Benchmark for RbCd(CO3)F (P-6c2)

Band gap: calculated: DD-r2SCANH with spin-orbit coupling 7.46 eV; r²SCAN 3.77 eV; HSE06 5.00 eV | expt.: 5.35 eV (optical absorption edge); 5.05 eV (powder, 295 K, UV-vis diffuse reflectance)